Calculations on CaO (F-43m) with DFT-LDA yield an enthalpy of formation of -3.09 eV/atom. Experiment gives CaO (Fm-3m) a formation enthalpy of -635 kJ/mol (298 K, Kubaschewski thermochemical tables). With DFT-LDA, we obtain for ordered GeTe$_{0.25}$Se$_{1.75}$ (P3m1, trigonal) a highest Gamma-point phonon wavenumber of the calculated cell of 257.2 1/cm. Calculations on rubidium yttrium sulfide (RbYS$_{2}$) (P6$_{3}$/mmc, hexagonal) with rev-vdW-DF2 yield a frequency of the lowest Γ-point optical mode (negative values denote imaginary frequencies) of 50.34 1/cm. With r2SCAN+rVV10, we obtain for YBi3O4Se2 (Amm2) (-0.5% biaxial strain in the (001) plane) a calculated direct band gap of 2.233 eV.